First-principles data

## Ga2In2SSe3 (#6)
BEEF-vdW results
theoretical widest band gap in the vicinity of the Fermi level: 0.773 eV
theoretical HOMO-LUMO gap: 0.773 eV

## La2OSe2 (Ibam), Te substituting for Se, 1 in 12
HSE06 results
theoretical widest band gap in the vicinity of the Fermi level: 1.352 eV
theoretical HOMO-LUMO gap: 1.352 eV

## AlIn2VO6 (#146), neutral vanadium antisite on the In site (site 2 of 2), cell size N_atoms = 40
HSE06 results
theoretical widest band gap in the vicinity of the Fermi level: 2.701 eV
theoretical HOMO-LUMO gap: 2.701 eV
cell spin magnetic moment: 10 μ_B
max. atomic spin moment m_s: 1.692 μ_B

## SnCa2O4 (#55)
HSE06 results
theoretical widest band gap in the vicinity of the Fermi level: 4.495 eV
theoretical HOMO-LUMO gap: 4.495 eV
expt.: band gap = 5.05 eV

## InGdO3 (#185), Pb_In, 1 of 6 replaced
HSE06 results
theoretical widest band gap in the vicinity of the Fermi level: 1.275 eV
theoretical HOMO-LUMO gap: 0.727 eV
cell spin magnetic moment: 41 μ_B
max. atomic spin moment m_s: 6.844 μ_B

## Cd2SeTe (Pmn21), I substituting for Te, 25% I
LDA results
theoretical widest band gap in the vicinity of the Fermi level: 0.200 eV
theoretical HOMO-LUMO gap: 0.000 eV

## ScVO3 (Pnma), neutral F interstitial, 40-atom cell
HSE06 results
remark: doubtful
theoretical widest band gap in the vicinity of the Fermi level: 0.722 eV

## HfBaAs2O8 (#12), N_O (site 2 of 3), 1 of 24 replaced
HSE06 results
remark: doubtful
theoretical widest band gap in the vicinity of the Fermi level: 2.859 eV

## Mo2NaRb3O8 (#164)
HSE06 results
theoretical widest band gap in the vicinity of the Fermi level: 6.106 eV
theoretical HOMO-LUMO gap: 6.106 eV
expt.: optical gap = 4.84 eV (UV-vis-NIR diffuse reflectance edge)

## FeZnPO5 (#2), V_Fe^× (site 1 of 2), cell size N_atoms = 32
MS-B86bl results
theoretical widest band gap in the vicinity of the Fermi level: 0.907 eV
theoretical HOMO-LUMO gap: 0.907 eV

## AlAs
HSE06@PBE results
theoretical widest band gap in the vicinity of the Fermi level: 2.089 eV
theoretical HOMO-LUMO gap: 2.089 eV
expt.: band gap = 2.16 eV

## LiCs2Sb (#63)
DD-r²SCANH results
theoretical widest band gap in the vicinity of the Fermi level: 2.070 eV
theoretical HOMO-LUMO gap: 2.070 eV

## ZnCu2SiSTe3 (#8)
GW (G₀W₀@r²SCAN) results
theoretical widest band gap in the vicinity of the Fermi level: 0.803 eV
theoretical HOMO-LUMO gap: 0.803 eV

## MgSO4 (#82), Te_S, 1 of 4 replaced
HSE06 results
theoretical widest band gap in the vicinity of the Fermi level: 5.489 eV
theoretical HOMO-LUMO gap: 5.489 eV

## Al2GaYN4 (#6), Zn_Ga, 1 of 4 replaced
DD-PBE0 results
theoretical widest band gap in the vicinity of the Fermi level: 2.359 eV
theoretical HOMO-LUMO gap: 0.830 eV
cell spin magnetic moment: 1 μ_B
max. atomic spin moment m_s: 0.221 μ_B

## PtRb2C4N4 (#74)
B1WC results
theoretical widest band gap in the vicinity of the Fermi level: 3.357 eV
theoretical HOMO-LUMO gap: 3.357 eV

## MgHg2Zn3Te6 (P3m1)
HSE06 results
theoretical widest band gap in the vicinity of the Fermi level: 1.135 eV
theoretical HOMO-LUMO gap: 1.135 eV

## monoclinic ZrO2 (#14), Si_O (3-fold site), 1 of 16 replaced
r²SCAN+D3(BJ) results
theoretical widest band gap in the vicinity of the Fermi level: 1.969 eV
theoretical HOMO-LUMO gap: 1.131 eV
expt.: undoped ZrO2 (P21/c): band gap = 5.5 eV

## Zn3MgSeTe3 (#25), V_Te^× (next to 4 Zn), cell size N_atoms = 32
HSE06 results
theoretical widest band gap in the vicinity of the Fermi level: 2.286 eV
theoretical HOMO-LUMO gap: 2.286 eV

## ZrAg2RbCsTe4 (#3), P_Te (site 1 of 2), 1 of 16 replaced
HSE06 results
theoretical widest band gap in the vicinity of the Fermi level: 1.309 eV
theoretical HOMO-LUMO gap: 0.672 eV
cell spin magnetic moment: 1 μ_B
max. atomic spin moment m_s: 0.380 μ_B

## LuLa3BeS7 (#173), Br_S (site 1 of 3), 1 of 14 replaced
HSE06 results
remark: doubtful
theoretical widest band gap in the vicinity of the Fermi level: 2.369 eV
cell spin magnetic moment: 0.000 μ_B
max. atomic spin moment m_s: 0.000 μ_B

## ZrCu2SSeTe (#2), Cu_S^×, cell size N_atoms = 24
HSE06 results
remark: doubtful: the run may have ended in a false, metastable or unconverged electronic or spin state
theoretical widest band gap in the vicinity of the Fermi level: 0.448 eV
theoretical HOMO-LUMO gap: 0.000 eV
cell spin magnetic moment: 0.250 μ_B
max. atomic spin moment m_s: 0.057 μ_B

## SnHgAg2S2Se2 (#42)
HISS results
theoretical widest band gap in the vicinity of the Fermi level: 1.081 eV
theoretical HOMO-LUMO gap: 1.081 eV

## V2HfSrO8 (#2)
DD-PBE0 results
theoretical widest band gap in the vicinity of the Fermi level: 5.767 eV
theoretical HOMO-LUMO gap: 5.767 eV